Calculated properties

hcp niobium, without spin polarization; r²SCAN; volume 18.6 Å³/atom [measured: Nb (Im-3m): volume 18.56 Å³/atom (diffraction)]
HfCoYN3 [C2/m, No. 12]; r²SCAN; volume 11.4 Å³/atom
yttrium disilicide [R-3m, No. 166]; r²SCAN; volume 20.1 Å³/atom [measured: YSi2 (P6/mmm): volume 17.71 Å³/atom (diffraction)]
V3LaO6 [P6_3, No. 173]; r²SCAN+U; volume 11.7 Å³/atom